As measured, unstrained KBr (Fm-3m) has a band gap of 7.4 eV. PBE predicts that CsCl-type KBr (with the lattice vectors of TlBr) has a computed E<sub>g</sub>^dir of 4.127 eV.
PBE0 predicts that trigonal AgCuCl<sub>2</sub> [#156] ((0001) biaxial strain, ε<sub>∥</sub> = +2.4%, ε<sub>⊥</sub> = 0) has a computed E<sub>g</sub>^dir of 2.770 eV.
r2SCAN+D3(BJ) gives tetragonal ordered In<sub>0.5</sub>Al<sub>0.5</sub>O [#107] (at 8 GPa) a computed E<sub>g</sub>^dir of 3.547 eV.
HSE06@PBE predicts that a two-dimensional structure of GeSb<sub>2</sub>S<sub>2</sub>Te<sub>2</sub> (-0.8% equibiaxial in-plane strain) has a computed E<sub>g</sub>^dir of 1.528 eV.
PBEsol predicts that a two-dimensional structure of PbBi<sub>2</sub>Te<sub>4</sub> has a computed E<sub>g</sub>^dir of 1.241 eV.
PBEsol gives CdZnS2 [P3m1] (-1% biaxial strain in the (11-20) plane) a computed E<sub>g</sub>^dir of 1.331 eV.
HSE06+D3(BJ)-ATM gives monoclinic Al<sub>4</sub>SnO<sub>8</sub> [#12] a computed E<sub>g</sub>^dir of 5.473 eV.
PBE gives KSbO2 [R-3m] a computed E<sub>g</sub>^dir of 1.464 eV.
In the lab, InP (P63mc) shows a band gap of 1.42 eV (nanostructure, 300 K, photoluminescence). HSE06@PBE predicts that WZ InP (+1% strain applied along the [0001] axis) has a computed E<sub>g</sub>^dir of 1.217 eV.
r2SCAN predicts that beta-BaZrP<sub>2</sub>O<sub>8</sub> has a computed E<sub>g</sub>^dir of 4.680 eV.
r2SCAN+rVV10 predicts that tetragonal Sn<sub>5</sub>MgS<sub>6</sub> [#99] has a computed E<sub>g</sub>^dir of 0.678 eV.
GW (G0W0 from PBE) gives tetragonal SnF<sub>4</sub> [#139] a computed E<sub>g</sub>^dir of 6.555 eV.